Crystal, Symmetry, Functional, Result, measured
GeSbSe3, R3m, r²SCAN+rVV10, elastic constant C33 37.76 GPa; elastic constant C44 5.83 GPa; Voigt-Reuss-Hill Poisson ratio ν_VRH 0.372, -
In₄GeS₃, "I4/mmm, no. 139", HSE06 hybrid DFT, elastic constant C33 126.7 GPa; elastic constant C44 32.00 GPa; Voigt-Reuss-Hill Poisson ratio ν_VRH 0.273; longitudinal acoustic velocity (polycrystalline average) 4.389 km/s; transverse acoustic velocity vT in polycrystalline form 2.454 km/s; Debye temperature derived from elastic moduli 289.8 K, -
WC-type NbN, -, DFT (PBEsol), elastic constant C33 811.3 GPa; elastic constant C44 234.6 GPa; Voigt-Reuss-Hill Poisson ratio ν_VRH 0.224; longitudinal acoustic velocity (polycrystalline average) 8.787 km/s; transverse acoustic velocity vT in polycrystalline form 5.238 km/s; Debye temperature derived from elastic moduli 784.9 K, "NbN (hexagonal epsilon-NbN, P63/mmc): Poisson's ratio = 0.272 (ceramic, 300 K, ultrasonic interferometry), longitudinal speed of sound = 8.77 km/s (ceramic, 300 K, ultrasonic interferometry), transverse speed of sound = 4.91 km/s (ceramic, 300 K, ultrasonic interferometry), Debye temperature = 738 K (ceramic, 300 K, from elastic constants, ultrasonic interferometry)"
Ca₂Zn₂SiGa, "P6̄m2, no. 187", DFT (PBEsol), "elastic constant C33 54.82 GPa; elastic constant C44 43.46 GPa; ħω_p (directional average) 4.139 eV; bare in-plane plasma frequency ωp,ab 3.836 eV; c-axis unscreened plasma energy 4.686 eV; ⟨ρλ⟩ (orientational average) 16.21 10⁻¹⁶ Ω m²", -